Calculated properties

Crystal, Symmetry, Case, experimental value, Method, Result
C5H7N11O6, P-1, at a pressure of 4 GPa, "C5H7N11O6 (P-1): a = 6.843, b = 7.191, c = 12.012 Å (single crystal, 150 K, single-crystal X-ray diffraction, on the paper's own axes)", rVV10, a 6.281 Å; lattice parameter b 6.957 Å; lattice constant c 11.69 Å; mass density 2.120 g/cc; average nearest-neighbour interatomic distance 1.184 Å; d_min(H–first shell) 1.023 Å
germanium diselenide, I-42d, -, "a = 5.731, c = 9.691 Å (powder X-ray diffraction); GeSe2 (layered, α-GeS2 type, P21/c): density = 4.39 g/cm³", HSE, a 6.011 Å; lattice constant c 9.521 Å; mass density 4.452 g/cc; average nearest-neighbour interatomic distance 2.369 Å; d_min(Ge–first shell) 2.369 Å; first-shell Ge bond distance (max.) 2.369 Å
Pu2Co, P-62m, +2.4% biaxial strain in the (0001) plane, "unstrained Pu2Co (Fe2P type, P-62m): a = 7.763, c = 3.648 Å (Co-rich limit), density = 14 g/cm³ (X-ray)", GGA-PBEsol, a 7.098 Å; lattice constant c 3.990 Å; mass density 15.66 g/cc; average nearest-neighbour interatomic distance 2.737 Å; d_min(Pu–first shell) 2.640 Å; first-shell Pu bond distance (max.) 3.725 Å
LaNaK2F6, I4/m, -, -, HSE, a 6.301 Å; lattice constant c 9.148 Å; mass density 3.238 g/cc; average nearest-neighbour interatomic distance 2.390 Å